VFe2Al (Fm-3m) by HSEsol → theoretical energy band gap 1.09 eV
2H-Ge by PBEsol → V/N 23.1 Å³/atom; vs measured: Ge (Fd-3m): volume 22.64 Å³/atom (298 K, diffraction)